Computed values

HISS gives Ru$_2$CuAl$_3$ (space group Cmmm) (remark: without LO-TO splitting) an ω$_{max}$(Γ) of 399 cm⁻¹.
hybrid DFT (HSE06) gives ScTe (space group P6$_3$/mmc) (+1.6% isotropic strain within the (0001) plane) (remark: without LO-TO splitting) an ω$_{max}$(Γ) of 220 cm⁻¹.
DFT (r2SCAN) predicts that HfNiP (space group P$\bar{6}$m2) (+2.4% isotropic strain within the (0001) plane) (remark: without LO-TO splitting) has an ω$_{max}$(Γ) of 395 cm⁻¹.
HISS gives MgIrZn$_2$ (space group P4/mmm) (remark: without LO-TO splitting) an ω$_{max}$(Γ) of 325 cm⁻¹.
DFT (r2SCAN) gives KN3 (space group R-3m) (+6.75% shear strain between [1-100] and [11-20]) (remark: without LO-TO splitting) an ω$_{max}$(Γ) of 2146 cm⁻¹. In experiments on unstrained KN3 (I4/mcm), the highest zone-centre phonon is 2002 cm⁻¹ (infrared).
DFT-PBEsol predicts that HfTiAu2 (space group P4mm) (-2.25% biaxial strain in the (001) plane) (remark: without LO-TO splitting) has an ω$_{max}$(Γ) of 259 cm⁻¹.
DFT (r2SCAN) predicts that RuAl2 (space group I4/mmm) (remark: without LO-TO splitting) has an ω$_{max}$(Γ) of 457 cm⁻¹.
DFT-PBEsol gives Nb2VRh (space group P4/mmm) (+4.5% biaxial strain in the (001) plane) (remark: without LO-TO splitting) an ω$_{max}$(Γ) of 264 cm⁻¹.
DFT (r2SCAN) gives rutile RuO$_2$ (remark: without LO-TO splitting) an ω$_{max}$(Γ) of 711 cm⁻¹. As measured, it has a highest zone-centre phonon of 716 cm⁻¹ (rutile, single crystal, B2g, highest of Raman-active modes only, Raman scattering).
non-SCC DFTB (tight binding) predicts that 27R-SiC (remark: without LO-TO splitting) has an ω$_{max}$(Γ) of 803 cm⁻¹. Experimentally, SiC (3-layer polytype, F-43m) has a highest zone-centre phonon of 795 cm⁻¹ (Raman).
DFT-PBEsol gives Ba3Sr4O7 (space group Immm) (-2.4% uniaxial strain along [001]) (remark: without LO-TO splitting) an ω$_{max}$(Γ) of 437 cm⁻¹.
DFT-PBEsol gives ordered GaP$_{0.8}$Sb$_{0.2}$ (space group Imm2) (+0.5% isotropic strain within the (100) plane) (remark: without LO-TO splitting) an ω$_{max}$(Γ) of 370 cm⁻¹.
DFT-PBEsol gives argyrodite Li$_6$PO$_5$Cl (remark: without LO-TO splitting) an ω$_{max}$(Γ) of 1011 cm⁻¹.
hybrid DFT (HSE06) gives CaCu$_2$SiTe$_4$ (space group I$\bar{4}$2m) (remark: without LO-TO splitting) an ω$_{max}$(Γ) of 369 cm⁻¹.
DFT-PBEsol predicts that BaMoF$_6$ (space group R$\bar{3}$) (remark: without LO-TO splitting) has an ω$_{max}$(Γ) of 621 cm⁻¹.
MACE-MPA-0 (machine-learned potential) gives A15 Fe (-1.2% isotropic strain within the (001) plane) (remark: without LO-TO splitting) an ω$_{max}$(Γ) of 272 cm⁻¹.
PET-OMat-S (machine-learned potential) predicts that Ti$_2$WNi (space group Fm$\bar{3}$m) (remark: without LO-TO splitting) has an ω$_{max}$(Γ) of 262 cm⁻¹.
DFT-PBEsol predicts that NaRbS (space group P4$_2$/mmc) (remark: without LO-TO splitting) has an ω$_{max}$(Γ) of 217 cm⁻¹.
PET-OMAD-S (machine-learned potential) gives CdZn2STeSe (space group C2) (remark: without LO-TO splitting) an ω$_{max}$(Γ) of 280 cm⁻¹.
DFT (r2SCAN) gives half-Heusler TiCoSb (space group F$\bar{4}$3m) (-3% [110] uniaxial strain) (remark: without LO-TO splitting) an ω$_{max}$(Γ) of 276 cm⁻¹. When unstrained TiCoSb (half-Heusler, F-43m) is measured, the highest zone-centre phonon is 264 cm⁻¹ (300 K, Raman spectroscopy).
SG4 predicts that CaPdAl6 (space group P4/mmm) (-1.6% biaxial strain in the (001) plane) (remark: without LO-TO splitting) has an ω$_{max}$(Γ) of 404 cm⁻¹.
MACE-MPA-0 (machine-learned potential) predicts that TlSe-type InGaTe2 (space group I4/mcm) (at 1 GPa) (remark: without LO-TO splitting) has an ω$_{max}$(Γ) of 213 cm⁻¹.
DFT-PBEsol predicts that chalcopyrite CdSnAs$_2$ (uniaxial ε_[110] = +3%, ε$_⊥$ = 0) (remark: without LO-TO splitting) has an ω$_{max}$(Γ) of 214 cm⁻¹.
hybrid DFT (HSE06) predicts that InAl$_3$N$_3$P (space group P3m1) (remark: without LO-TO splitting) has an ω$_{max}$(Γ) of 748 cm⁻¹.